Calculated properties

Task: estimate the PBEsol result for TaMnPt6 (No. 123).
Answer: mass density 19.45 g/cc, ⟨dNN⟩ 2.758 angstrom, a 5.545 angstrom, unit-cell edge length c 3.905 angstrom and average distance from the Pt site to its 12 nearest neighbors 2.769 angstrom

Task: estimate the PBEsol result for TaW2N3 (R32).
Answer: formation energy -0.64 eV atom⁻¹

Task: estimate the PBEsol result for PtCu (No. 221).
Answer: mean density of states in a window of roughly ±0.2 eV centred on EF 1.248 states/eV per atom and average vF 2.895 10⁵ m/s

Q: What does DD-PBE0 give for NaHCl2 (No. 58) (+4.5% strain along [010], no Poisson relaxation)?
A: The computed min. direct gap is 8.741 eV.

Task: estimate the BEEF-vdW result for Nb (Im-3m) (-2% uniaxial strain along [001]).
Answer: mean density of states in a window of roughly ±0.2 eV centred on EF 1.598 states/eV per atom, average vF 5.305 10⁵ m/s, strain energy 3.422 meV/atom and σ (uniaxial, tension positive) -2.949 GPa

Task: estimate the PBEsol result for MnNi3 (P63/mmc).
Answer: formation energy -0.06 eV atom⁻¹

Task: estimate the SCAN result for Ca5Bi2O2 (P4/mmm).
Answer: computed min. direct gap 0.782 eV

Q: What does PET-OMat-S (machine-learned potential) give for WMo8 (I4/mmm)?
A: The cell volume per atom is 15.8 Å³ per atom.

Task: estimate the HSE06+D3 result for CS2 (No. 64) (at 1.5 GPa).
Answer: cell volume per atom 23.8 Å³ per atom

Q: What does r2SCAN give for NaScTe2 (No. 194)?
A: The Hill shear modulus is 16.71 GPa, the modulus of elasticity (Hill average) is 43.35 GPa, the elastic modulus C11 is 71.05 GPa, the elastic modulus C12 is 21.57 GPa and the elastic modulus C13 is 18.52 GPa.

Task: estimate the r²SCAN+D3(BJ) result for TeAs2 (No. 164) (at 0.5 GPa).
Answer: a 3.912 angstrom, unit-cell edge length c 16.56 angstrom, mass density 6.297 g/cc, ⟨dNN⟩ 2.709 angstrom, d_min(Te–first shell) 2.787 angstrom and maximum distance from Te to its first-shell neighbors 2.949 angstrom

Task: estimate the AM05 result for Ba2RuBiO6 (Fm-3m) (remark: not the ground state).
Answer: net magnetic moment μ 0.30 μB per atom

Experimentally, C9H6CrO3 (P21/m) at ambient pressure has a volume of 11.10 Å³/atom (100 K, diffraction).
Q: What does PET-OMat-S+D3(BJ) (machine-learned potential) give for C9H6CrO3 (No. 11) (at 1 GPa)?
A: The cell volume per atom is 10.2 Å³ per atom.

Q: What does r2SCAN give for ZrPtSb (No. 62) (remark: doubtful: it relaxed to a cell whose proportions differ from the given one's by over 8%)?
A: The cell volume per atom is 20.1 Å³ per atom.

Task: estimate the r2SCAN result for MgZn2Se3 (No. 119).
Answer: electron band mass 0.16 m_0

Task: estimate the r2SCAN result for Ruddlesden-Popper Sr2SnO4 (No. 139) (-1% uniaxial deformation along [110]).
Answer: cell volume per atom 14.9 Å³ per atom

Task: estimate the r²SCAN+D3(BJ) result for W4Se5S3 (No. 8) (-1.5% uniaxial deformation along [010]).
Answer: cell volume per atom 19.4 Å³ per atom

Q: What does PBEsol give for Sr2In2Se5 (No. 46)?
A: The cell volume per atom is 29.1 Å³ per atom.

Task: estimate the r2SCAN result for Pt2Pd2GeSi3 (No. 6).
Answer: mean density of states in a window of roughly ±0.2 eV centred on EF 0.267 states/eV per atom

Task: estimate the rVV10+SOC result for TaVB4 (No. 51).
Answer: computed energy band gap 0.00 eV

Task: estimate the r²SCAN+SOC result for ZnSnSSe (P63mc).
Answer: computed energy band gap 0.87 eV

Q: What does r²SCAN+rVV10 give for YSc2InN (No. 123)?
A: The cell volume per atom is 19.2 Å³ per atom.

Task: estimate the r2SCAN result for MoRu12 (Im-3) (on the lattice of MoAl12).
Answer: mean density of states in a window of roughly ±0.4 eV centred on EF 1.271 states/eV per atom

Task: estimate the MACE-MPA-0 (machine-learned potential) result for Sn3CdS4 (No. 221) ((001) biaxial strain, ε = -1.6%).
Answer: cell volume per atom 23.6 Å³ per atom

Task: estimate the PET-OMat-S (machine-learned potential) result for Rb2TlBr3 (No. 71).
Answer: lowest zone-center optical phonon frequency (negative if imaginary) 21.49 1/cm

Task: estimate the r2SCAN result for Fe5Si (No. 65).
Answer: mean density of states in a window of roughly ±0.2 eV centred on EF 0.565 states/eV per atom, electron spin polarization in an energy window around EF -17.67 % and maximum local spin moment 2.553 μB

Task: estimate the PBEsol result for TaMo2N3 (No. 155).
Answer: mean density of states in a window of roughly ±0.2 eV centred on EF 0.501 states/eV per atom, Hill shear modulus 201.2 GPa, modulus of elasticity (Hill average) 511.1 GPa, elastic modulus C11 639.0 GPa, elastic modulus C12 193.9 GPa and elastic modulus C13 227.1 GPa

Task: estimate the PBEsol result for Co3Ni5 (I-4m2).
Answer: bulk modulus K 234 GPa

Q: What does HSE06 give for CaBi2TiO6 (No. 146) (remark: doubtful: it includes the strain energy of another functional's geometry)?
A: The formation energy is -2.17 eV atom⁻¹.

Q: What does HSE06 give for Ti3Ga2 (No. 127)?
A: The bulk modulus K is 135 GPa.

Task: estimate the rev-vdW-DF2 result for K2TlScCl6 (P4/mmm).
Answer: computed energy band gap 0.00 eV

Task: estimate the r²SCAN+rVV10 result for Mo2CrTaN4 (No. 164) (using the Mo2CrRuN4 cell parameters).
Answer: computed energy band gap 0.00 eV